{"formula": "delafossite CuFeO2", "observed": "volume 11.41 Å³/atom (diffraction)", "xc": "r²SCAN+U+rVV10", "volume per atom [Å3/atom]": 11}
{"formula": "trigonal InGeSe3", "sg": "P-31m", "xc": "HSE06", "computed smallest direct gap [eV]": 1.82}
{"formula": "tetragonal CuAl2AsSe2", "sg": "I-4m2", "xc": "r²SCAN", "aa component of the lattice thermal conductivity tensor at room temperature (BTE with r2SCAN force constants) [W m-1 K-1]": 9.89, "r2SCAN lattice thermal conductivity κ_L in the b direction at room temperature from the phonon Boltzmann equation [W m-1 K-1]": 9.89, "phonon thermal conductivity along the c axis at room temperature from r2SCAN Boltzmann transport calculations [W m-1 K-1]": 4.77, "MFP below which phonons contribute 50% of κ_lat at room temperature (r²SCAN, BTE) [nm]": 85.5, "average lattice thermal conductivity κ_L at room temperature without isotope scattering (Boltzmann transport equation, r2SCAN) [W m-1 K-1]": 8.29, "4ph scattering rate Γ_4ph normalised by the total rate for heat-carrying modes at room temperature (BTE with r2SCAN force constants) [%]": 16.8}
{"formula": "tetragonal SrZn2BeO4", "sg": "I-42m", "case": "temperature: 300, grain: 20", "xc": "Boltzmann equation in PBEsol", "mean κ_L at room temperature (BTE, PBEsol) [W m-1 K-1]": 6.65, "lattice thermal conductivity along the least conductive direction at room temperature (BTE, PBEsol) [W m-1 K-1]": 4.68, "max/min anisotropy ratio of κ_lat at room temperature from Boltzmann transport calculations using the PBEsol functional": 1.63, "mean relative phonon linewidth at room temperature (BTE, PBEsol) [%]": 2.05, "fraction of lattice thermal conductivity due to wave-like tunneling at room temperature from the Boltzmann transport equation with PBEsol [%]": 4.99, "directionally averaged κ_L at room temperature for 20 nm grains from the PBEsol phonon BTE [W m-1 K-1]": 3.11}
{"formula": "(1 1 0) monoclinic Sn2TeS surface", "sg": "P21/m", "xc": "r²SCAN+rVV10", "surface energy [J m⁻²]": 0.4}
{"formula": "(1 1 0) orthorhombic Sr5Sn2As6 surface", "sg": "Pbam", "xc": "r²SCAN+rVV10", "surface energy [J m⁻²]": 0.8}
{"formula": "tetragonal La2Pd5Ga3", "sg": "P-4m2", "xc": "r²SCAN", "mean imaginary relative permittivity ε″ due to interband transitions in the 800–2500 nm range": 46.5, "spectrally averaged (700–1350 nm) volume-normalised absorption of a small nanosphere in water [μm² per μm³]": 5.3, "spectrally averaged (400–700 nm) volume-normalised absorption of a small nanosphere in water [μm² per μm³]": 21.6}
{"formula": "hexagonal Sr2Pd4Sn3", "sg": "P-62m", "xc": "r²SCAN", "shear modulus [GPa]": 16, "Young's modulus E [GPa]": 45}
{"formula": "monoclinic Bi2AlSe4Br", "sg": "C2/m", "xc": "HSE06", "computed smallest direct gap [eV]": 1.97}
{"formula": "orthorhombic KCu2NbS4", "sg": "Ama2", "xc": "HSE06", "computed band gap [eV]": 2.7}
{"formula": "orthorhombic Nd3FeO6", "sg": "Cmc21", "xc": "r²SCAN, with HSE06's ε∞", "total (electronic + ionic) dielectric constant": 14}
{"formula": "(1 0 -1) monoclinic Cr5Se8 surface", "sg": "C2/m", "xc": "r²SCAN", "surface energy [J m⁻²]": 0.4}
{"formula": "(1 0 0) orthorhombic TaZnAl surface", "sg": "Amm2", "xc": "r²SCAN", "surface energy [J m⁻²]": 2.0}
{"formula": "monoclinic Ag2SiS3", "sg": "P21/c", "xc": "r²SCAN's bands fitted to HSE06's (with spin-orbit coupling)", "E_CBM − E_VBM of the bands used (HSE06+SOC) [eV]": 2.51}
{"formula": "orthorhombic Pt3Si2", "sg": "Cmcm", "xc": "r²SCAN", "mean imaginary relative permittivity ε″ due to interband transitions in the 800–2500 nm range": 20.5, "spectrally averaged (700–1350 nm) volume-normalised absorption of a small nanosphere in water [μm² per μm³]": 5.7, "spectrally averaged (400–700 nm) volume-normalised absorption of a small nanosphere in water [μm² per μm³]": 15.8}
{"formula": "orthorhombic SrSmGa3O7", "sg": "Cmm2", "xc": "r²SCAN", "formation energy from the elements [eV atom⁻¹]": -2.7}
{"formula": "Th2OsBr2", "sg": "R-3m", "xc": "rev-vdW-DF2", "formation energy from the elements [eV atom⁻¹]": -1.1}
{"formula": "(3 1 1) cubic Ho4RhTl surface", "sg": "F-43m", "xc": "r²SCAN", "surface energy [J m⁻²]": 1.2}
{"formula": "orthorhombic HfSnS3", "sg": "Pnma", "xc": "a thermal average over PBEsol's bands (fitted to HSE06's)", "HSE06 hole conductivity mass m*_cond [mₑ]": 0.673}
{"formula": "monoclinic Sb5Se", "sg": "Cm", "xc": "r²SCAN", "volumetric mass density [g/cm³]": 6.44, "energy above the convex hull of competing phases [meV/atom]": 110, "atomisation energy per atom [eV atom⁻¹]": 2.51, "DOS at E_F [per eV per atom]": 0.34}
{"formula": "Ba2LaBiO6", "sg": "C2/m", "xc": "r²SCAN+rVV10", "formation energy from the elements [eV atom⁻¹]": -2.7}
{"formula": "tetragonal Mg2SeS", "sg": "P-4m2", "xc": "HSE06", "computed smallest direct gap [eV]": 3.86}
{"formula": "monoclinic Al3BN4", "sg": "Cm", "xc": "r²SCAN+rVV10", "magnetic moment [μB per atom]": 0.0}
{"formula": "MoAlB MAB phase", "xc": "r²SCAN", "r2SCAN electron-phonon resistivity at room temperature in the lowest-resistivity direction, including any SOC correction [μΩ·cm]": 12.09}